crystal	space group	method	remark	formation enthalpy [eV atom⁻¹]	experiment
Zn2LaSi2	P4/mmm	HSE06	-	-0.43	-
SnGe8C	R3m	r²SCAN+rVV10	-	0.32	-
GaBAsSb	Pmm2	PET-MAD-S 1.6 (machine-learned potential)	-	0.08	-
Mg2WAu3	P4/mmm	SOGGA	-	-0.15	-
Sn2PtS6	C2/m	rev-vdW-DF2	doubtful: it includes the strain energy of another functional's geometry	-0.53	-
TiW2Ga	P4/mmm	r²SCAN-L	-	-0.04	-
Hf2MoPd	P4/mmm	HSE06	-	-0.49	-
ordered Cs0.25Rb0.25Na0.5Br0.25Cl0.75	Cm	PET-MAD-S 1.6 (machine-learned potential)	-	-2.10	-
SrSc2HfO6	R3	r2SCAN	-	-3.68	-
ordered K1.5Na0.5ZnSe2	Cm	HSE06	doubtful: it includes the strain energy of another functional's geometry	-1.13	-
At2I	C2	rVV10	-	-0.38	-
InAl5AsSb5	P3m1	PBEsol	-	-0.14	-
CaZnIn	I4/mmm	r2SCAN	-	-0.35	-
HgPbSn2Te4	P2/m	HSE06	doubtful: it includes the strain energy of another functional's geometry	-0.25	-
ordered Mg0.5Cd0.25Hg0.25Se	I-4	r2SCAN	-	-0.98	-
Pd5GaP	P4/mmm	optB88-vdW	-	-0.51	-
potassium aluminate	P63/mmc	PBEsol	-	-2.43	KAlO2 (Pbca): formation enthalpy = -1141 kJ/mol (298 K)
BeGeAs2	I-42d	HSE06	-	-0.27	-
marcasite-type ruthenium diantimonide	-	r²SCAN+rVV10	-	-0.30	formation enthalpy = -50.39 kJ/mol (powder, high-temperature direct synthesis calorimetry)
RuPdP	P4/nmm	mBEEF	doubtful: it includes the strain energy of another functional's geometry	-0.46	-
CdGa2Se4	P-42m	r2SCAN	-	-0.73	-
Ba2Zn2OSe2F2	I4/mmm	HSE06	-	-2.28	-
KBaAgVSe4	I-4	HSE06	-	-1.16	-
ordered Cd0.75Zn0.25S0.75Se0.25	P3m1	LDA	-	-0.66	-